Simulation summary

AgLaSr₂Se₄ [P2/m, monoclinic]; r²SCAN+rVV10; DOS-weighted average of E − E_VBM over occupied Se 4p states: -2.06 eV
AgPd₈Te₂ [C2/m, monoclinic]; r²SCAN; worst-axis ρ0λ: 23.0 ×10⁻¹⁶ Ω m²
Al₃NiTi₂ [P6₃/mmc, hexagonal]; r²SCAN; σ_abs/V for a small spherical nanoparticle in water at λ = 400–700 nm: 15 μm²/μm³; σ_abs/V for a small spherical nanoparticle in water at λ = 700–1350 nm: 4.8 μm²/μm³
Mo7Cr [R-3m]; r²SCAN; molybdenum 4d occupation number per atom: 5.2; band center ε_4d − EF of occupied Mo states: -2.92 eV; chromium 3d occupation number per atom: 5.0; band center ε_3d − EF of occupied Cr states: -2.31 eV
Mo₆AuTe₆ [C2, monoclinic]; r²SCAN+rVV10; average volume of gold atoms by Bader partitioning: 23.9 Å^3; average volume of molybdenum atoms by Bader partitioning: 15.2 Å^3; average volume of tellurium atoms by Bader partitioning: 35.3 Å^3
BaCa4Au4 [P42/n]; r²SCAN; Ba-5d N(EF) per eV per Ba atom: 1.22; Ca-3d N(EF) per eV per Ca atom: 0.51; Au-5d N(EF) per eV per Au atom: 0.040
MnAgO₄ [P2₁/c, monoclinic]; r²SCAN shifted to the HSE06 gap; refractive index along the b axis at 589 nm: 3.26; n(589 nm) for E ⊥ bc: 3.09; RI at 589 nm (along c): 4.19
Ta₂CaRa₃O₉ [P3̄m1, trigonal]; r²SCAN; nearest-neighbour Ta–O distance: 1.92 angstrom; nearest-neighbour Ca–O distance: 2.31 angstrom; nearest-neighbour Ra–O distance: 2.95 angstrom
AlGaPtRu [Pmmm, orthorhombic]; r²SCAN; gallium 4p occupation number per atom: 2.2; band center ε_4p − EF of occupied Ga states: -5.11 eV; aluminum 3p occupation number per atom: 2.0; band center ε_3p − EF of occupied Al states: -5.18 eV
Rh₂MgSc₄ [R3̄m, rhombohedral]; r²SCAN; scandium 3d occupation number per atom: 1.8; band center ε_3d − EF of occupied Sc states: -1.84 eV; rhodium 4d occupation number per atom: 8.5; band center ε_4d − EF of occupied Rh states: -2.84 eV
Mg2Ir3PtGe4 [P-4m2]; r²SCAN; Pt-5d N(EF) per eV per Pt atom: 0.22; Ir-5d N(EF) per eV per Ir atom: 0.49; Ge-4s N(EF) per eV per Ge atom: 0.045; Ge-4p N(EF) per eV per Ge atom: 0.36
La₁₀As₃Se₇ [C2/m, monoclinic]; r²SCAN+rVV10; mean Bader charge on lanthanum atoms: 1.58 e; mean Bader charge on arsenic atoms: -1.82 e; mean Bader charge on selenium atoms: -1.48 e
Ag₂Y₅ [C2/c, monoclinic]; r²SCAN; shear elastic modulus: 19.6 GPa; tensile modulus: 51.9 GPa; Poisson's ratio (μ): 0.32; ρ: 5.45 g cm⁻³; incompressibility K: 47.0 GPa; universal elastic anisotropy index: 0.83
Zn₈Cu₅ [I4̄3m, cubic]; r²SCAN; imaginary part of the interband dielectric function at 3 eV: 17; imaginary part of the interband dielectric function at 5 eV: 5.3
PdNiCaAs₂ [I4̄m2, tetragonal]; r²SCAN; worst-axis ρ0λ: 16.5 ×10⁻¹⁶ Ω m²
Y3InC [Pm-3m]; r²SCAN; average volume of yttrium atoms by Bader partitioning: 17.4 Å^3; average volume of indium atoms by Bader partitioning: 47.1 Å^3; average volume of carbon atoms by Bader partitioning: 19.9 Å^3
Pd₂TlF₅ [Imma, orthorhombic]; r²SCAN; CBM effective mass: 1.70 mₑ
norsethite BaMgC₂O₆ [R3̄m, rhombohedral]; r²SCAN; stiffness matrix element C11: 204 GPa; stiffness matrix element C12: 66.2 GPa; stiffness matrix element C13: 43.1 GPa; stiffness matrix element C33: 89.0 GPa; stiffness matrix element C44: 18.9 GPa; stiffness matrix element C14: 9.1 GPa
In₄Se₃S [Pmn2₁, orthorhombic]; r²SCAN+rVV10; hole density-of-states effective mass: 1.1 mₑ; 300 K effective density of valence-band states NV: 2.7e+19 cm⁻³; energy separation ΔE to the next valence band: 0.00 eV
orpiment (As2S3) [P21/c]; r²SCAN+rVV10; stiffness matrix element C44: 12.6 GPa; stiffness matrix element C55: 28.3 GPa; stiffness matrix element C66: 5.1 GPa; stiffness matrix element C15: -1.0 GPa; stiffness matrix element C25: 1.4 GPa; stiffness matrix element C35: 0.1 GPa
GaVTi₂ [Ama2, orthorhombic]; r²SCAN; E_form: -0.3 eV/atom
D024 HfPt3 [P63/mmc]; r²SCAN; Re(ε) at 633 nm: 17; imaginary permittivity ε″ at 633 nm: 30
Zr12CuAl3 [P4/mmm]; r²SCAN; Zr-4d N(EF) per eV per Zr atom: 1.01; Cu-3d N(EF) per eV per Cu atom: 0.18; Al-3p N(EF) per eV per Al atom: 0.23
Y₄Se₂S [R3̄m, rhombohedral]; r²SCAN+rVV10; nearest-neighbour Y–S distance: 2.74 angstrom; nearest-neighbour Y–Se distance: 2.87 angstrom
Y2FeGe2 [C2/m]; r²SCAN; shear elastic modulus: 58.9 GPa; tensile modulus: 144 GPa; Poisson's ratio (μ): 0.23; ρ: 6.17 g cm⁻³; incompressibility K: 87.9 GPa; universal elastic anisotropy index: 0.17
Al₂MnO₄ spinel [Fd3̄m, cubic]; r²SCAN+U; ∂Eg/∂p: 21.1 meV/GPa; calculated derivative of the band gap with respect to ln V: -4.20 eV; calculated aV (lowest direct gap): -4.20 eV; fractional change in magnetic moment per fractional change in volume: 0.04; incompressibility K: 199 GPa [measured: bulk modulus = 200 GPa (single crystal, Brillouin scattering)]
Bi₃O₄F [R3̄m, rhombohedral]; r²SCAN; electron eff. mass (ab plane): 0.61 mₑ; electron effective mass along [001]: 0.42 mₑ
Bi₃LiS₅ [C2/m, monoclinic]; r²SCAN; CBM effective mass: 0.33 mₑ
In₄Au₃PtSr₂ [P4̄m2, tetragonal]; r²SCAN; mean Bader charge on strontium atoms: 1.47 e; mean Bader charge on platinum atoms: -1.13 e; mean Bader charge on gold atoms: -1.14 e; mean Bader charge on indium atoms: 0.40 e
AmCuTlSe₃ [Cmcm, orthorhombic]; r²SCAN+rVV10; magnitude of the spin contribution to the copper magnetic moment in the presence of SOC: 0.19 μ_B; magnitude of the spin contribution to the americium magnetic moment in the presence of SOC: 5.55 μ_B; magnitude of the spin contribution to the selenium magnetic moment in the presence of SOC: 0.15 μ_B
Rb2LaAcSe4 [P2/m]; r²SCAN+rVV10; hole effective mass along the a axis: 1.0 mₑ; hole effective mass along the b axis: 1.0 mₑ; hole effective mass perpendicular to the ab plane: 3.5 mₑ
Cs₆Br₂ClF₃ [C2/m, monoclinic]; r²SCAN+rVV10; hole effective mass along the b axis: 1.9 mₑ; mh at 8° to [001]: 31 mₑ